First-principles data

Pb2CdS2Se [P3m1], neutral Se-on-Pb antisite (next to 6 S), 24-atom cell by HSE06@PBE => calculated largest energy gap near the Fermi level 1.221 eV, calculated highest occupied to lowest unoccupied eigenvalue gap 1.221 eV
Hf₃ZrSn₂O₂ [No. 5] by GGA-PBEsol => ρ 10.05 g/cc, ⟨dNN⟩ 2.305 Å, unit cell dimension a 9.752 Å, lattice parameter b 5.751 Å, cell parameter along the c axis 5.553 Å, ∠(a, c) of the conventional cell 108.1 degrees
NbCrGe(101̄0) [No. 189], 17.4 Å film by PET-OMAD-S (machine-learned potential) => surface formation energy 2.61 J m-2
beta-manganese dioxide [No. 136] by HSE => maximum atom-resolved spin moment 2.514 μ_B [experiment: ordered moment 2.34 μB (for Mn)]
rutile-type ruthenium dioxide, neutral carbon interstitial defect, 24-atom cell, Ru-rich by LAK (remark: doubtful: it includes the strain energy of another functional's geometry) => E_form 2.57 eV
aluminum nitride [No. 216] by GGA-PBEsol => B0 200 GPa [experiment: AlN (wurtzite, P63mc): bulk modulus 209.5 GPa (derived from measured elastic constants)]
Sr₄PdPb(100) [No. 31], 10.7 Å film by vdW-DF-cx => density of states within about 0.2 eV of the Fermi energy 0.608 states/eV per atom
WGeSi [Cm], (010) surface, 6.9 Å film by GGA-PBEsol => density of states within about 0.2 eV of the Fermi energy 0.672 states/eV per atom
TiMoAl6 [C2/m], neutral O interstitial, 24-atom cell, from the pure elements by r²SCAN => E_form -1.96 eV
InGaAsSb [No. 160], zinc-for-gallium substitution, under +1.5% of biaxial strain in the (0001) plane (on the ordered crystal's own axes), 25% Zn by DFT-LDA => density of states within about 0.4 eV of the Fermi energy 0.202 states/eV per atom
2H-copper aluminum oxide(112̄0) [No. 194], 7.1 Å film by GGA-PBEsol => ⟨dNN⟩ 1.826 Å, slab thickness between the outermost nuclei 5.794 Å, separation of the closest pair of atoms 1.767 Å
high-temperature clinoenstatite (magnesium metasilicate) [No. 15] by GGA-PBE (remark: doubtful: it includes the strain energy of another functional's geometry) => ΔEf -2.80 eV per atom [experiment: MgSiO3 (enstatite, Pbca): formation enthalpy -1547.8 kJ/mol (298 K)]
aluminum phosphide [No. 166] by revTPSS => calculated band gap Eg 0.73 eV [experiment: AlP (zinc blende, F-43m): band gap 2.43 eV (298 K)]
Hf₂TeSO₁₀ [No. 26] by SevenNet-l3i5 (machine-learned potential) => ΔEf -2.05 eV per atom
CuGaSSe(112̄0) [No. 156], 5.8 Å film by GGA-PBEsol => surface formation energy 0.29 J m-2
BaSrF₄(112̄0) [No. 166], 8.6 Å film by DFT-LDA => ionization energy 6.83 eV